Calculated properties

HSE06 gives GaAlSb2 (P3m1) (+2% uniaxial strain along [0001], other dimensions held) a computed smallest valence-to-conduction band gap at the same k-point of 0.758 eV, a strain energy of 4.252 meV/atom and a uniaxial normal stress (compression negative) of 2.285 GPa.
HSE06+D3 gives Zr3SeS5 (R3) (+0.5% biaxial strain in the (0001) plane) (remark: without LO-TO splitting) a highest-frequency Γ mode without LO–TO splitting of 330 1/cm.
PBEsol gives SrSbH (R3m) a VRH shear modulus G of 15.41 GPa, a VRH-averaged elastic modulus E of 39.53 GPa, an elastic modulus C11 of 53.86 GPa, an elastic modulus C12 of 18.84 GPa, an elastic modulus C13 of 20.90 GPa and an elastic modulus C33 of 44.35 GPa.
optB88-vdW predicts that HfSn2Se6 (C2/m) (remark: doubtful: it includes the strain energy of another functional's geometry) has a formation energy of -0.60 eV atom⁻¹.
r²SCAN+rVV10 gives NiRuAl2 (I-4m2) a formation energy of -0.47 eV atom⁻¹.
r²SCAN0 predicts that Ga2Al3As5 (R3m) has a computed band-gap energy of 2.85 eV.
HSE06 predicts that FeO2 (P42nm) (+0.8% uniaxial strain along [100]) has a magnetic moment per atom of 0.00 Bohr magnetons per atom.
PBE0-1/3 gives InP a computed band-gap energy of 2.53 eV. Experiment gives it a band gap of 1.35 eV (cubic (-43m)).
GW (G0W0 from PBEsol) predicts that TiV2Ru (F-43m) (at 9 GPa) has a density of electronic states g(E) within roughly 0.2 eV on either side of the Fermi level of 1.117 states/eV per atom and a mean Fermi velocity ⟨vF⟩ of 3.894 10⁵ m/s.
rVV10 predicts that CoAsO4 (C2/m) has a V/N of 10.7 Å³/atom.
r²SCAN+D3(BJ) gives LiAlI4 (I-4) a formation energy of -1.24 eV atom⁻¹.
HSE06 gives BaSr4O5 (C2/m) a computed smallest valence-to-conduction band gap at the same k-point of 4.446 eV.
PBEsol gives Pb2HfO4 (P42/mbc) (on the lattice of Sn2HfO4) a computed smallest valence-to-conduction band gap at the same k-point of 2.180 eV.
optB86b-vdW predicts that NbVCo2Sb2 (P-4m2) has a computed band-gap energy of 0.00 eV.
LDA gives RaAlO6I (P312) an electron effective mass of 0.52 m₀.
r2SCAN gives SrRh2As2 (I4/mmm) a V/N of 19.9 Å³/atom.
SCAN+rVV10 gives Zr3CuPtNiAl3 (P-6) (remark: doubtful: the average over energy may be far from the value at the Fermi level itself, and can even change the other way) a density of electronic states g(E) within roughly 0.2 eV on either side of the Fermi level of 0.488 states/eV per atom.
PBEsol predicts that Ni2PdInSn2 (Imma) has a bulk modulus K of 124 GPa.
PBEsol predicts that RhSn2 (Fm-3m) (+2% biaxial strain in the (001) plane) has a lowest Γ-point phonon frequency excluding acoustic modes (imaginary reported as negative) of 130.0 1/cm.
rSCAN predicts that NaMgAs (F-43m) has a V/N of 22.9 Å³/atom. Experiment gives NaMgAs (P4/nmm) a volume of 23.26 Å³/atom (diffraction).
M06 gives CsYSe2 (P-3m1) a computed band-gap energy of 3.47 eV.
r2SCAN predicts that Pb3Sn3S2Se4 (P-3m1) (+1.5% uniaxial strain along [1-100]) has a strain energy of 1.196 meV/atom and a uniaxial normal stress (compression negative) of 0.932 GPa.
PBEsol gives Al5P4As (Imm2) (at 2 GPa) a V/N of 20.5 Å³/atom.
HSE06 predicts that Ba2SrS3 (Immm) has a computed smallest valence-to-conduction band gap at the same k-point of 3.306 eV and a harmonic average of the effective mass of holes over crystal directions of 0.557 m₀.